First-principles data

NiAs-type MgTe (P63/mmc); MVS; computed band gap: 1.82 eV; vs lab value: MgTe (zincblende, F-43m): band gap 3.4 eV (direct, low temperature)
Pb3SeTe2(001) surface (Immm), t_film = 13.4 Å; HSE06 hybrid DFT; computed band gap: 0.95 eV
Mg2HgS3 (Fdd2); HSE06 hybrid DFT; computed band gap: 2.75 eV
Sr4BiTe2Br(100) surface (I4/mmm), t_film = 13.2 Å; HSE06 hybrid DFT; computed band gap: 1.76 eV
Co8Pt3 (C2/m); PBEsol+DMFT; computed band gap: 0.00 eV
LaC8(10-11) surface (P6/mmm), t_film = 12.7 Å; r2SCAN+D3(BJ); computed band gap: 0.00 eV
scheelite-type CaMoO4(001) surface (I41/a), t_film = 8.5 Å; HSE06@PBE; computed band gap: 5.24 eV; vs lab value: bulk CaMoO4 (tetragonal scheelite, I41/a): band gap 4.5 eV (single crystal, optical absorption)
LaRuIrP2 (I-4m2); OFR2; computed band gap: 0.00 eV
CaPd4In2(101) surface (I4/mcm), t_film = 11.6 Å; GAM; computed band gap: 0.00 eV
CoPt2 (I4/mmm); HSE06 hybrid DFT; computed band gap: 0.00 eV
BaAu2SnS4 (I222), (010) surface, 7.7 Å film; HSE06 hybrid DFT; computed band gap: 2.95 eV
Y2BiTe (R-3m), (11-20) surface, 10.9 Å film; HSE06 hybrid DFT; computed band gap: 0.00 eV
Nb2Mo2O11 (R-3m), sheet, 2L; optB86b-vdW; computed band gap: 2.32 eV
TiNb2Si2(101) surface (P4/mbm), t_film = 9.2 Å; HSE06 hybrid DFT; computed band gap: 0.00 eV
Ti2GaN MAX phase; HSE06 hybrid DFT; computed band gap: 0.00 eV
YHf2Zr3N6 (C2/m); HSE06 hybrid DFT; computed band gap: 0.00 eV
triclinic CuWO4; HSE06 hybrid DFT (remark: not the ground state); computed band gap: 2.93 eV; vs lab value: band gap 2.25 eV
Ti2TaNb8(001) surface (C2/m), t_film = 12.3 Å; HISS; computed band gap: 0.00 eV
KGaSe2(001) surface (C2/c), t_film = 16.1 Å; HSE06 hybrid DFT; computed band gap: 3.44 eV
SrCd2Ge2 (I4/mmm), (100) surface, 6.7 Å film; rev-vdW-DF2; computed band gap: 0.00 eV
AgInP2Se6 (P-31c), sheet, 1L; GW (G₀W₀@r2SCAN); computed band gap: 2.57 eV
FeZn(101) surface (P4/mmm), t_film = 10.5 Å; r2SCAN meta-GGA; computed band gap: 0.00 eV
Ir4Ni5(110) surface (I4/mmm), t_film = 16.5 Å; HSE03; computed band gap: 0.00 eV
Zr6C3N (C2); HSE06 hybrid DFT; computed band gap: 0.00 eV